Calculated properties

Formula, Symmetry, System, Functional, Remark, Result, experiment
La4Y2O9, C2/m, -, r²SCAN, doubtful: it includes the strain energy of another functional's geometry, formation enthalpy -3.79 eV per atom, -
Sn2S2SeTe, Cm, -, r2SCAN+D3(BJ), -, electronic density of states near the Fermi level (within about 0.4 eV) 0.172 states/eV per atom, -
tetragonal WPO5, P4/nmm, -, PET-OMat-S (machine-learned potential), -, K_0 168 GPa, -
monoclinic Al3GaN4, Cm, "Cd_Ga (site 1 of 2), 1 in 4", PET-OMat-S (machine-learned potential), -, substitution energy E_sub 3.50 eV, -
tetragonal Fe2B, I4/mcm, -, r²SCAN, -, electronic density of states near the Fermi level (within about 0.2 eV) 0.484 states/eV per atom; DOS spin polarization near E_F -36.14 %; max. atomic spin moment m_s 2.325 μ_B, "ordered moment 1.9 μB (tetragonal CuAl2-type, for Fe)"
VB, Fm-3m, "(110) surface, 6.1 Å film", GGA-PBE, -, mean NN distance 2.087 Å; extent of the slab's atomic coordinates along the surface normal 4.687 Å; minimum nearest-neighbour distance 2.031 Å, -
cubic BAs, F-43m, "P_As, 1 in 27", SevenNet-l3i5 (machine-learned potential), -, substitution energy E_sub -0.79 eV, -
α-MoO3, Pnma, "sheet, 1 layer", GGA-PBE, -, theoretical lowest direct bandgap 2.464 eV, "MoO3 (orthorhombic alpha-MoO3, Pnma): smallest direct gap 3.2 eV (nanostructure, diffuse reflectance spectroscopy)"
NiAs-type TiAs (11-20), -, 5.4 Å film, GGA-PBE, -, work function Φ 4.18 eV, -
W2MoSi6, Fmmm, -, GGA-PBE, without LO-TO splitting, ω_max(Γ) 432 cm-1, -
monoclinic Zr3S4Se2, C2/m, -, PET-OMat-S+D3(BJ) (machine-learned potential), -, atomic volume 22.7 A^3/atom, -
hexagonal Mg2Cl3Br (11-20), P-6m2, 10.8 Å film, HSE03, -, theoretical lowest direct bandgap 4.024 eV, -
orthorhombic FeMnKAs2 (110), Cmme, 4.9 Å film, GGA-PBEsol, -, electronic density of states near the Fermi level (within about 0.2 eV) 0.663 states/eV per atom; DOS spin polarization near E_F -20.31 %; max. atomic spin moment m_s 2.573 μ_B, -
monoclinic MgGeO3, C2/m, "V_O^{0} (next to 1 Ge and 2 Mg), 30-atom cell", GGA-PBEsol, -, average outward displacement of the defect's nearest neighbors 0.032 Å; maximum host-atom displacement 0.227 Å, -
TiZrTeSe3, -, nanosheet, GGA-PBE, -, work function Φ 5.08 eV, -
monoclinic AlGaIn4P6, Cm, -, GGA-PBE, -, formation enthalpy -0.31 eV per atom, -
HfSnMoS6, -, sheet, GGA-PBEsol, -, electron affinity 5.49 eV, -
hexagonal ScGa2N3, P63mc, "As_N (next to 3 Ga and 1 Sc), 1 in 24", GGA-PBE, -, substitution energy E_sub 1.73 eV, -
monoclinic Al3Ni2Co, P21/m, -, PET-OMat-S (machine-learned potential), -, atomic volume 11.9 A^3/atom, -
triclinic InAl6GeP6As2, P1, far pair, GGA-PBE, -, binding energy E_b of the defect pair (negative for attraction) -0.082 eV, -
Hf3Zr, Imm2, -, PET-OMAD-S (machine-learned potential), -, formation enthalpy 0.00 eV per atom, -
trigonal ZnCd3Se2Te2, P3m1, "Cd_Se^{0} (next to 3 Cd and 1 Zn), 32-atom cell", HSE06@PBE, -, theoretical largest eigenvalue gap in the neighborhood of the Fermi level 0.465 eV, -
rhombohedral AgCu3O2, R-3m, -, optB88-vdW, -, atomic volume 14.6 A^3/atom, -
monoclinic SnSi3Ge4, Cm, "V_Ge^{0} (site 6 of 8), 48-atom cell", GGA-PBE, -, average outward displacement of the defect's nearest neighbors -0.630 Å; maximum host-atom displacement 2.178 Å, -
rhombohedral Si2CGe, R3m, "Al_Si (3-fold site), 1 in 14", GGA-PBEsol, doubtful, electronic density of states near the Fermi level (within about 0.4 eV) 0.214 states/eV per atom, -
trigonal SnHgNP, P3m1, -, PET-MAD-S 1.6 (machine-learned potential), without LO-TO splitting, ω_max(Γ) 592 cm-1, -
orthorhombic Ta2B (001), Pbcn, 8.4 Å film, GGA-PBEsol, -, surface energy σ 3.35 J/m2, -
monoclinic Ga8ScBa, C2/m, -, GGA-PBEsol, -, lattice constant a 11.35 Å; unit cell dimension b 4.598 Å; c 8.187 Å; D_calc 6.124 g/cm^3; mean NN distance 2.653 Å; angle β between the conventional lattice vectors a and c 110.0 deg, -
trigonal ZnLi2Si3 (11-20), P3m1, 8.1 Å film, GGA-PBE, -, work function Φ 4.06 eV, -
tetragonal TaVSr2O6, P4/mmm, -, GGA-PBEsol, -, total magnetic moment per atom 0.19 Bohr magnetons per atom, -
Y2AlSnSi2, P-1, -, PW91, -, electronic density of states near the Fermi level (within about 0.4 eV) 0.402 states/eV per atom, -
tetragonal Ge3Si (100), P-4m2, "9.9 Å film, hydrogen-capped", GGA-PBEsol, -, E_vac − E_VBM 4.40 eV, -